Ge2SiN4 (No. 11) by DFT (LDA) => theoretical band gap 2.70 eV
wurtzite GaN (P63mc), neutral F interstitial, under +1% of biaxial strain in the (0001) plane, 36-atom cell, N-rich by PET-MAD-S 1.6 (machine-learned potential) => formation energy 0.30 eV
NbMoGe4 (No. 26), Nb_{i}^{0} center, 24-atom cell by DFT-PBEsol => largest shift of a host atom 0.378 Å
KY2CuS4 (No. 63) by DFT-PBE (remark: doubtful: it includes the strain energy of another functional's geometry) => formation energy -1.71 eV per atom
PtAg3 (111) (No. 221), 6.9 Å film by DFT-PBEsol => mean distance to the nearest neighbour 2.802 Å, distance between the film's outermost nuclei 4.666 Å, shortest distance between two atoms 2.765 Å
TaAsBr (No. 160), ultrathin sheet, 2 layers by DFT-r2SCAN (remark: doubtful) => work function 3.99 eV
SrCdGeTe4 (100) (No. 111), 12.6 Å film by DFT-PBE => mean distance to the nearest neighbour 2.784 Å, distance between the film's outermost nuclei 11.54 Å, shortest distance between two atoms 2.619 Å
W3Mo (Cmmm), Zr substituting for W (site 4 of 4), 16.7% Zr by DFT-PBEsol => lattice constant a 3.168 Å, lattice constant b 4.527 Å, lattice constant c 18.01 Å, mean distance from the doped site to its 8 nearest neighbours 2.826 Å, change in volume per atom 3.264 %
ordered Sn0.5Ge0.5Se0.5Te0.5 (No. 26), ultrathin sheet, 4 layers by rev-vdW-DF2 => cleavage energy 0.52 J/m²
GST-124 (GeSb2Te4) (No. 160), Pb_{Sb} center (site 2 of 2), 1 in 8 by r2SCAN+rVV10 => substitution energy -0.61 eV
manganese(II) pyrovanadate (Mn2V2O7) (No. 12) by PBEsol+U => net magnetic moment 0.91 μB per atom
TaNbVN3 (No. 156), Ta_{V}^{0} center, 24-atom cell by DFT (LDA) => density of states within about 0.4 eV of the Fermi level 0.138 states/eV per atom
Rb2FCl (No. 127) by DFT-PBEsol => mean electron effective mass 0.44 electron masses
LiCoAs (No. 129) by DFT (LDA) => density of states within about 0.4 eV of the Fermi level 0.686 states/eV per atom
Hf2Ti3N5 (C2/m), O substituting for N (site 1 of 3), 1 in 15 by DFT-PBEsol => substitution energy -1.56 eV
ordered Hg0.5Zn0.5S (No. 156), Ag_{Hg} center (site 3 of 3), 1 in 9 by DFT-PBEsol => substitution energy 0.54 eV
L12 Pd3Fe (No. 221) by DFT (LDA) => net magnetic moment 1.07 μB per atom [experimental value: saturation moment per atom 0.975 μB (Cu3Au type (L1_2))]
ordered Sn0.25Si0.25Ge0.5 (No. 160), v_{Si}^{0} center, 28-atom cell by rSCAN => density of states within about 0.4 eV of the Fermi level 0.198 states/eV per atom
YCBr (C2/m), sheet, 1 layer by PBE+D3(BJ) => cleavage energy 0.25 J/m²
AlN (Fm-3m) by DFT-PBEsol => volume 8.3 Å³ per atom [experimental value: AlN (P63mc): volume 10.43 Å³/atom (diffraction)]
alpha-LiBi by PET-MAD-S 1.6 (machine-learned potential) => formation energy -0.41 eV per atom
Li2SnN2 (10-11) (No. 164), 5.1 Å film by PW91 => theoretical smallest direct gap 1.183 eV
ordered Ge0.5Si0.5O2 (100) (No. 113), 4.3 Å film by revPBE+D3(BJ) => electron affinity 5.20 eV
YSc2N3 (010) (No. 12), 14.8 Å film by RPBE => theoretical smallest direct gap 0.424 eV
hexagonal Mn3Sn (No. 194) by revTPSS => density of states within about 0.4 eV of the Fermi level 0.924 states/eV per atom, spin polarisation near the Fermi level -40.01 %, largest spin moment on one atom 3.369 μB [experimental value: ordered moment 3 μB (hexagonal, AB-stacked breathing kagome, for Mn, neutron diffraction)]
CoAl3 (Pm-3m) by DFT-r2SCAN => density of states within about 0.4 eV of the Fermi level 0.345 states/eV per atom
Ga5AlSb6 (C222) by DFT-r2SCAN => hole mass (harmonic mean over directions) 0.083 m_e
Ge9Si (R3m) by GFN1-xTB (tight binding) => theoretical gap between filled and empty levels 0.058 eV
tetragonal strontium acetylide (No. 139), Ba_{Sr} center, 1 in 8 by SevenNet-0+D3(BJ) (machine-learned potential) => substitution energy 0.33 eV
C15 ZrV2 (No. 227), Ta_{V} center, 1 in 16 by DFT-PBE => lattice constant a 7.393 Å, mean distance from the doped site to its 6 nearest neighbours 2.698 Å, change in volume per atom 1.480 %
Al3PAs2 (No. 156), P_{Al}^{0} center (next to 3 As and 1 P), under +1.2% of biaxial strain in the (0001) plane ({111} on the underlying cubic axes), 24-atom cell, from the pure elements by PBE+D3 (remark: doubtful: it includes the strain energy of another functional's geometry) => formation energy 2.48 eV
HfNbCN (No. 123) by PET-OMat-S (machine-learned potential) => elastic constant C44 100.7 GPa